formula & space group & system & theory & remark & result & measured \\
\hline
InGa2Al3As2P4 & P1 & - & GGA-PBEsol & - & lattice constant a 6.831 Å; lattice constant b 6.851 Å; lattice constant c 6.853 Å; density 3.858 g/cm³; mean distance to the nearest neighbour 2.390 Å & - \\
GeCTe$_4$ & Cc & - & optB86b-vdW & - & mean electron effective mass 0.52 electron masses & - \\
Ti$_2$SiGe & Pmmm & - & GGA-PBE & without LO-TO splitting & highest zone-center phonon frequency 355 cm⁻¹ & - \\
TiMoN2 & Pmm2 & -1% biaxial strain in the (100) plane & PET-OMat-S (machine-learned potential) & - & energy relative to the unstrained cell 3.942 meV/atom; mean in-plane stress, positive in tension -6.678 GPa & - \\
low quartz (SiO$_2$) & - & under 5 GPa pressure & non-SCC DFTB (tight binding) & without LO-TO splitting & highest zone-center phonon frequency 1153 cm⁻¹ & SiO2 (P3221) at ambient pressure: highest zone-centre phonon = 1157 cm⁻¹ (1.5 K, infrared reflectivity fit) \\
Hf$_2$NS & Pmm2 & - & DFT-LDA & - & formation energy -1.70 eV per atom & - \\
indium chromium vanadium oxide (InCrV$_2$O$_8$) & C2/m & -3% equibiaxial strain in (001) & GGA-PBEsol & - & lattice constant a 8.113 Å; lattice constant b 5.452 Å; lattice constant c 6.512 Å; density 4.575 g/cm³; mean distance to the nearest neighbour 1.756 Å; shortest distance from V to its first shell of neighbours 1.664 Å & - \\
palladium indium germanide (Pd$_4$InGe) & P$\bar{6}$m2 & - & PET-MAD-S 1.6 (machine-learned potential) & - & elastic constant C11 180.0 GPa; elastic constant C12 184.8 GPa; elastic constant C13 94.01 GPa; elastic constant C33 214.6 GPa; elastic constant C44 21.54 GPa & - \\
manganese cobalt arsenide (MnCoAs$_4$) & P2/m & - & revPBE & - & net magnetic moment 0.15 μB per atom & - \\
YScB$_4$N$_6$ & Cm & - & DFT-LDA & doubtful: it includes the strain energy of another functional's geometry & formation energy -1.49 eV per atom & - \\
anatase-type ZrO$_2$ & - & - & DFT-LDA & - & shear modulus (Hill average) 33.54 GPa; Young's modulus (Hill average) 95.10 GPa; energy relative to the P21/c structure 102.8 meV/atom; Poisson's ratio (Hill average) 0.418; longitudinal speed of sound in a polycrystal 6.975 km/s & ZrO2 (phase not stated): shear modulus = 95 GPa (ceramic, 298 K, dense, CaO-stabilised), Young's modulus = 200 GPa (structural ceramic), Poisson's ratio = 0.3 (engineering ceramic), longitudinal speed of sound = 7020 m/s (ceramic, sample density 5.70 g/cm3) \\
V3PdCd8 & P4/mmm & - & optB88-vdW & not the ground state & net magnetic moment 0.74 μB per atom & - \\
mercury cadmium selenide (HgCdSe$_2$) & P3m1 & - & PBE0 & - & calculated band gap 1.30 eV & - \\
GeSb$_2$Te$_4$ & - & ultrathin sheet & rSCAN & - & calculated smallest direct gap 0.606 eV & - \\
Ge$_7$Si & Amm2 & +2.25% shear, axes [001] and [100] & GGA-PBE & without LO-TO splitting & highest zone-center phonon frequency 370 cm⁻¹ & - \\
hafnium titanium nickel silicide (Hf$_2$TiNiSi$_4$) & Pm & - & DFT-LDA & - & density of states within about 0.2 eV of the Fermi level 0.522 states/eV per atom & - \\
lithium bismuth oxide (LiBiO$_3$) & R$\bar{3}$c & cell parameters taken from LiNbO$_3$ & HSE06@PBE & - & calculated smallest direct gap 2.333 eV & unstrained LiBiO3 (Pccn): optical gap = 1.7 eV (diffuse reflectance) \\
nickel cobalt boride (Ni$_2$Co$_{21}$B$_6$) & Fm$\bar{3}$m & - & MACE-MPA-0 (machine-learned potential) & without LO-TO splitting & highest zone-center phonon frequency 571 cm⁻¹ & - \\
LiGaW2O8 & P2/c & +1.5% shear strain between [001] and [010] & DFT-LDA & - & calculated band gap 2.99 eV & - \\
Ni$_6$Si$_2$Ge & P$\bar{6}$ & under 20 GPa pressure & GGA-PBEsol & - & calculated band gap 0.00 eV & - \\
yttrium gallium aluminum nitride (YGaAlN$_3$) & Cm & - & HSE & - & calculated band gap 3.59 eV & - \\
RuTaO4 & Cmmm & - & GGA-PBE & - & density of states within about 0.2 eV of the Fermi level 0.596 states/eV per atom & - \\
rutile SnO$_2$ & P4$_2$/mnm & - & rigid-ion Morse (force field) & - & volume 12.0 Å³ per atom & volume = 11.92 Å³/atom (diffraction) \\
rock-salt BaTe & - & - & GGA-PBE & - & calculated smallest direct gap 1.981 eV & - \\
nitratine (NaNO$_3$) & - & under 3 GPa pressure & HSE06@PBE & - & calculated smallest direct gap 5.479 eV & - \\
Sc$_2$ZrGeO$_7$ & Cmc2$_1$ & - & HSE & - & calculated smallest direct gap 3.490 eV & - \\
Ga2SiTe & P3m1 & - & PBE+D3(BJ) & - & lowest optical phonon at the zone centre (negative if imaginary) 42.13 cm⁻¹ & - \\
L12 NbRu$_3$ & Pm$\bar{3}$m & - & CHGNet 0.3.0 (machine-learned potential) & - & shear modulus (Hill average) 17.32 GPa; Young's modulus (Hill average) 50.72 GPa; elastic constant C11 240.6 GPa; elastic constant C12 236.4 GPa; elastic constant C44 48.29 GPa; Poisson's ratio (Hill average) 0.465 & - \\
InGa$_2$N$_2$Sb & Imm2 & - & GGA-PBEsol & - & density 6.622 g/cm³; mean distance to the nearest neighbour 2.145 Å; lattice constant a 3.226 Å; lattice constant b 12.10 Å; lattice constant c 5.191 Å; mean distance from the N site to its 4 nearest neighbours 2.051 Å & - \\
YSc2N3 & Immm & - & GGA-PBEsol & - & volume 12.3 Å³ per atom & - \\
intermetallic NiCu$_2$Al$_2$ & R3m & - & EAM (force field) & doubtful: it relaxed to a cell whose proportions differ from the given one's by over 8% & shear modulus (Hill average) 24.75 GPa; Young's modulus (Hill average) 67.24 GPa; elastic constant C11 117.7 GPa; elastic constant C12 59.30 GPa; elastic constant C13 53.39 GPa; elastic constant C33 145.4 GPa & - \\
TaScLi$_2$Se$_4$ & P2/m & - & GGA-PBE & - & calculated band gap 0.00 eV & - \\